{"compound": "rock salt MnO", "space_group": "#225", "measured": "a = 4.445 Å (NaCl type, defective or distorted structure), density 5.4 g/cm³ (given as specific gravity)", "method": "PBEsol", "remark": "not the ground state", "cell length a [Å]": 4.342, "mass density [g/cm³]": 5.756, "average nearest-neighbour interatomic distance [Å]": 2.171, "minimum atomic pair distance r_min [Å]": 2.171}
{"compound": "ordered SnS1.5Se0.5", "space_group": "#44", "method": "PBEsol", "cell length a [Å]": 7.352, "unit-cell edge length b [Å]": 7.459, "lattice constant c [Å]": 10.45}
{"compound": "Ge4SSe2Te", "space_group": "#6", "system": "Sb_Te center, substituted fraction x = 1/4", "method": "r2SCAN+rVV10", "cell length a [Å]": 4.508, "unit-cell edge length b [Å]": 3.819, "lattice constant c [Å]": 11.20, "mean distance between the dopant and its 3 nearest neighbours [Å]": 2.712, "change in cell volume per atom [%]": -0.751}
{"compound": "V3Co", "space_group": "Pm-3n", "system": "Mn substituting for Co, 1 in 8", "method": "PBEsol", "cell length a [Å]": 4.590, "mean distance between the dopant and its 12 nearest neighbours [Å]": 2.558, "change in cell volume per atom [%]": 0.231}
{"compound": "zinc blende HgTe", "measured": "a = 6.46 Å (coloradoite, cubic)", "method": "PBEsol", "cell length a [Å]": 6.518}
{"compound": "Mo2CoS4", "space_group": "#12", "measured": "a = 13.091, b = 3.277, c = 5.897 Å (diffraction, on the paper's own axes)", "method": "PBE", "cell length a [Å]": 12.38, "unit-cell edge length b [Å]": 3.202, "lattice constant c [Å]": 5.920, "mass density [g/cm³]": 5.902, "average nearest-neighbour interatomic distance [Å]": 2.332, "β angle of the conventional unit cell [degrees]": 114.7}
{"compound": "Mg2PdAg", "space_group": "#65", "system": "with +1.2% equibiaxial strain applied parallel to (110)", "method": "PBE", "cell length a [Å]": 4.539, "unit-cell edge length b [Å]": 4.627, "lattice constant c [Å]": 6.722}
{"compound": "ZrO2", "space_group": "Pnma", "method": "PBE", "cell length a [Å]": 6.529, "unit-cell edge length b [Å]": 4.040, "lattice constant c [Å]": 9.777}
{"compound": "anti-CdI2-type Ag2F", "system": "H_F center, dopant: H, 11.1%", "method": "r²SCAN", "cell length a [Å]": 3.000, "lattice constant c [Å]": 5.660, "mean distance between the dopant and its 6 nearest neighbours [Å]": 2.313, "change in cell volume per atom [%]": -0.746}
{"compound": "Be24HfMn", "space_group": "#12", "method": "PBE", "cell length a [Å]": 8.424, "unit-cell edge length b [Å]": 7.322, "lattice constant c [Å]": 8.363, "β angle of the conventional unit cell [degrees]": 119.6}
{"compound": "Sc2Y3AlN6", "space_group": "#10", "system": "S_N center (next to 2 Sc and 4 Y), substituted fraction x = 1/12", "method": "PBE", "cell length a [Å]": 5.794, "unit-cell edge length b [Å]": 3.344, "lattice constant c [Å]": 8.153, "mean distance between the dopant and its 6 nearest neighbours [Å]": 2.531, "change in cell volume per atom [%]": 3.751}
{"compound": "LiHS", "space_group": "#26", "system": "Sb_S center (site 1 of 2), substituted fraction x = 1/8", "method": "r²SCAN", "cell length a [Å]": 6.078, "unit-cell edge length b [Å]": 4.153, "lattice constant c [Å]": 7.896, "average distance from the dopant site to its nearest neighbor [Å]": 1.710, "change in cell volume per atom [%]": 6.446}
{"compound": "TaNbAsP", "space_group": "#44", "system": "Ti_Nb center, dopant: Ti, 20%", "method": "LDA", "cell length a [Å]": 3.331, "unit-cell edge length b [Å]": 3.375, "lattice constant c [Å]": 11.39, "mean distance between the dopant and its 6 nearest neighbours [Å]": 2.518, "change in cell volume per atom [%]": -0.414}
{"compound": "Mg3Tm", "space_group": "#221", "method": "PBEsol", "cell length a [Å]": 4.669, "mass density [g/cm³]": 3.946, "average nearest-neighbour interatomic distance [Å]": 3.302, "minimum atomic pair distance r_min [Å]": 3.302}
{"compound": "GaN", "system": "ultrathin sheet", "method": "PBE", "cell length a [Å]": 3.212, "average nearest-neighbour interatomic distance [Å]": 1.854, "thickness between the outermost atoms [Å]": 0.000, "avg. distance from Ga to its 3 NNs [Å]": 1.854}
{"compound": "GaAlN2", "space_group": "P3m1", "method": "r²SCAN", "cell length a [Å]": 3.143, "lattice constant c [Å]": 5.093, "mass density [g/cm³]": 4.752, "average nearest-neighbour interatomic distance [Å]": 1.906, "avg. distance from Ga to its 4 NNs [Å]": 1.940}